{"compound": "Rb2TaNbO6", "space_group": "P4/mmm", "system": "+1.8% shear strain between [110] and [001]", "method": "PET-OMAD-S (machine-learned potential)", "E_strain [meV/atom]": 1.317, "stress in shear [GPa]": 1.811}
{"compound": "rhombohedral Al₃GaO₆", "space_group": "No. 146", "method": "PBE", "calculated band gap Eg [eV]": 4.60, "experiment": "Al3GaO6 (alloy, R-3c): band gap 7.88 eV (film, XPS energy-loss onset)"}